Simulation summary

hcp cobalt (P63/mmc) by MACE-MPA-0 (machine-learned potential) -> volume 11 Å3/atom [experimental value: volume = 11.08 Å³/atom (diffraction)]
monoclinic CoO6Sr3 (C2/m) by SevenNet-0 (machine-learned potential) -> volume 14 Å3/atom
rhombohedral As2LaTa (R-3m) by HSE06 hybrid DFT -> volume 22 Å3/atom
orthorhombic CuPt (Pmma) by HSE06 hybrid DFT -> volume 14 Å3/atom